formula & space group & system & functional & remark & result & experimental value \\
\hline
Ca$_{5}$Mn$_{4}$O$_{9}$ & Cm, no. 8 & - & PBE+U & - & largest single-site spin moment (m$_{max}$) 4.610 μB & - \\
Ag3Zn3Pb2 & Pmm2 & on the lattice of Ag3Zn3Sn2 & r2SCAN & - & mean nearest-neighbor separation 2.753 Å; mean distance d$_{avg}$ of the 12 nearest atoms from the Pb site 3.102 Å & - \\
HfTeO$_{4}$ & Cmmm, no. 65 & - & SevenNet-l3i5 (machine-learned potential) & without LO-TO splitting & top zone-centre optical mode 650 cm⁻¹ & - \\
ZrSn3S8 & C2/m & - & MACE-MPA-0+D3(BJ) (machine-learned potential) & - & compression modulus 46 GPa & - \\
ScInGaN$_{3}$ & Imm2, no. 44 & (001) plane strained biaxially by +2.4%, remaining dimensions unchanged & PBEsol & doubtful & direction-averaged optical dielectric constant 7.239; isotropically averaged refractive index n(λ → ∞) 2.691 & - \\
rock-salt SnSb & Fm-3m & - & PET-OMat-S (machine-learned potential) & - & formation enthalpy 0.00 eV per atom & - \\
anatase (TiO$_{2}$) & - & ε$_{biax}$ = -2% in the (110) plane & GFN1-xTB (tight binding) & - & E(ε) − E(0) 5.755 meV atom⁻¹; mean in-plane stress (negative in compression) -4.635 GPa & - \\
B1 NaI & - & - & GW (G₀W₀@PBE) & - & theoretical smallest valence-to-conduction band gap at the same k-point 5.805 eV & band gap 5.9 eV (rock salt, mostly low-temperature values) \\
NaFeAs & P4/nmm, no. 129 & under uniaxial strain of +1% in the [001] direction & PBE & doubtful; without LO-TO splitting & top zone-centre optical mode 297 cm⁻¹ & unstrained NaFeAs (P4/nmm): highest zone-centre phonon 281 cm⁻¹ (single crystal, polarised Raman scattering) \\
ordered PbS$_{0.5}$Se$_{0.5}$ & R$\bar{3}$m, no. 166 & - & r2SCAN & - & elastic stiffness coefficient c$_{33}$ 82.76 GPa; elastic stiffness coefficient c$_{44}$ 47.74 GPa; ν$_{VRH}$ 0.264; longitudinal wave velocity of the polycrystalline aggregate 3.553 km s⁻¹; v$_{t}$ (polycrystal) 2.011 km s⁻¹; elastic Debye temperature θ$_{D}$ 219.8 K & - \\
high quartz (SiO$_{2}$) & - & - & PBEsol & - & energy difference ΔE with respect to the Ima2 phase 3.82 meV atom⁻¹ & - \\
CsCl-type CsBr & Pm-3m & - & HSE06 & - & theoretical smallest valence-to-conduction band gap at the same k-point 5.434 eV & band gap 7.3 eV \\
Nb$_{3}$AsP$_{2}$ & Cm, no. 8 & (001) plane strained biaxially by +2.25%, remaining dimensions unchanged & PET-OMAD-S (machine-learned potential) & - & E(ε) − E(0) 18.17 meV atom⁻¹; mean in-plane stress (negative in compression) 7.704 GPa & - \\
ordered NiGe$_{0.25}$Si$_{0.75}$ & R3, no. 146 & ε$_{biax}$ = -2% in the (0001) plane & PBE & - & (0001) out-of-plane strain 2.362 % & - \\
ZrAs2 & Pnma & +4.5% shear strain between [100] and [010] & PBE & - & DOS within ~0.4 eV of E$_{F}$ 0.208 states/eV per atom; E(ε) − E(0) 12.38 meV atom⁻¹; shearing stress 4.445 GPa & - \\
Ta$_{2}$IrCo$_{5}$ & Amm2, no. 38 & - & PBEsol & - & DOS within ~0.2 eV of E$_{F}$ 0.882 states/eV per atom; Hill shear modulus 139.3 GPa; VRH Young's modulus 359.8 GPa; ν$_{VRH}$ 0.291; longitudinal wave velocity of the polycrystalline aggregate 5.713 km s⁻¹; v$_{t}$ (polycrystal) 3.101 km s⁻¹ & - \\
AlNbO4 & P-4m2 & - & MACE-MPA-0 (machine-learned potential) & - & elastic stiffness coefficient c$_{11}$ 331.9 GPa; elastic stiffness coefficient c$_{12}$ 256.9 GPa; elastic stiffness coefficient c$_{13}$ 78.19 GPa; elastic stiffness coefficient c$_{33}$ 265.1 GPa; elastic stiffness coefficient c$_{44}$ -424.1 GPa & - \\
MgSnO$_{2}$ & - & two-dimensional crystal & PBE & - & theoretical band gap 2.53 eV & - \\
calcite-type NiCO$_{3}$ & - & applied [11$\bar{2}$0]–[1$\bar{1}$00] shear of +3% & mBJ & - & largest single-site spin moment (m$_{max}$) 1.813 μB & NiCO3 (R-3c): ordered moment 1.9 μB (for Ni, at 4.5 K, by neutron diffraction, on a powder) \\
1T-SnSe2 & P-3m1 & -1% biaxial strain in the (0001) plane & PET-OMat-S+D3(BJ) (machine-learned potential) & - & wavenumber of the lowest-lying optical phonon at the Brillouin zone centre (negative if imaginary) 116.5 cm⁻¹ & - \\
ZrAu$_{2}$ & I4/mmm, no. 139 & - & PBEsol & - & formation enthalpy -0.64 eV per atom & - \\
spinel Y2CdSe4 & Fd-3m & - & HSE06 & - & theoretical smallest valence-to-conduction band gap at the same k-point 1.524 eV & - \\
GeF2 & Fm-3m & - & HSE06@PBE & - & theoretical smallest valence-to-conduction band gap at the same k-point 5.519 eV & - \\
ordered Ge$_{0.5}$Si$_{0.5}$O$_{2}$ & Cmmm, no. 65 & ε$_{biax}$ = +2% in the (001) plane & PBEsol & - & distance from oxygen to the furthest atom in its first coordination sphere 1.978 Å; (001) out-of-plane strain -1.084 % & - \\
NaSb & P4/mmm & - & PBE & - & theoretical band gap 0.00 eV & NaSb (P21/c): band gap 0.82 eV \\
ZrGe$_{2}$ & Fddd, no. 70 & - & PBE & - & DOS within ~0.2 eV of E$_{F}$ 0.333 states/eV per atom & - \\
CuBiTe$_{2}$ & R3m, no. 160 & - & PBEsol & - & mean atomic volume 31.5 Å3/atom & - \\
Cs$_{2}$FeGaS$_{4}$ & C2, no. 5 & ε$_{biax}$ = -3% in the (001) plane & WC & doubtful & hole effective mass (harmonic mean over directions) 2.921 mₑ & - \\
beta-BiPd & - & (100) plane strained biaxially by +1.6%, remaining dimensions unchanged & SevenNet-l3i5 (machine-learned potential) & - & E(ε) − E(0) 6.147 meV atom⁻¹; mean in-plane stress (negative in compression) 2.662 GPa & - \\
wurtzite InN & P63mc & -1.5% uniaxial strain along [0001], other dimensions held & PBEsol & - & E(ε) − E(0) 2.783 meV atom⁻¹; stress along the uniaxial loading direction (positive for tension) -3.375 GPa & - \\
FeIr & R-3m & -3% biaxial strain in the (0001) plane & PBE & - & largest single-site spin moment (m$_{max}$) 2.456 μB & - \\
delta2-MoN & - & - & PBE & - & DOS within ~0.2 eV of E$_{F}$ 0.481 states/eV per atom; average electron speed at the Fermi level 6.843 10⁵ m/s & - \\